Calculated properties

[LDA+SOC] MoSeTe (P63mc), 2D form, 3 layers thick (remark: doubtful): ionization potential (IP) = 3.89 eV
[PBE+D3(BJ)] InSbSeTe2 (R3m), 2D form, 2 layers thick (remark: doubtful): ionization potential (IP) = 4.33 eV
[PET-OMat-S (machine-learned potential)] Th2CoN3 (thorium cobalt nitride) (Immm), (100) surface, film thickness 5.3 Å: γ_surf = 1.92 J/m²
[revPBE] ScVSi2S2 (P4mm), Si_V^0 center, simulation box of 24 atoms: D(E) averaged from about 0.4 eV below to about 0.4 eV above E_F = 0.313 states/eV per atom
[PBEsol] SiO2(110) surface (C2221), film thickness 4.4 Å: electron affinity χ = 2.75 eV; vs experiment: SiO2 (phase not stated): electron affinity = 0.9 eV
[r2SCAN0] Ba3MgZn2B3O9F3 (R3) (remark: doubtful: it includes the strain energy of another functional's geometry): mixing energy relative to BaZnBO3F and BaMgBO3F in the P-6 structure = -1.649 meV atom⁻¹
[PBE] Na4SnS4 (P-421c), (001) surface, 7.0 Å film: γ_surf = 0.35 J/m²
[PBEsol] YAlScGaN4 (Cm): VRH shear modulus G = 75.87 GPa, aggregate Young's modulus Y (VRH) = 178.2 GPa, maximum phonon frequency at Γ (simulation cell) = 706.8 cm-1, mixing energy relative to Y2ScGaN4 and Al2ScGaN4 in the Cm structure = 74.09 meV atom⁻¹, isotropic Poisson ratio (VRH) = 0.175, longitudinal sound speed in the polycrystalline material = 6.067 km s⁻¹
[PBEsol+D3(BJ)] 3C-GeC, P_Ge center, on 1 of 16 sublattice sites (remark: doubtful): net μ_spin per cell = 0.000 Bohr magnetons, maximum site-projected spin moment = 0.000 Bohr magnetons
[PBEsol] Pb3SiGe2Sn2 (Fmm2): formation energy per atom = 0.22 eV per atom
[PBE] Ga2AlP2Sb, (11-20) film, about 8 Å thick (on the ordered crystal's own axes), with Bi for the outermost Sb: ionization potential (IP) = 4.63 eV
[HSE06@PBE] Sb2Se3 (Pnma), 2D form, 2 layers thick: ionization potential (IP) = 5.24 eV; vs experiment: Sb2Se3 (orthorhombic, Pbnm setting, Pnma): ionisation energy = 5.13 eV ((100) face, XPS valence band edge and secondary electron cut-off)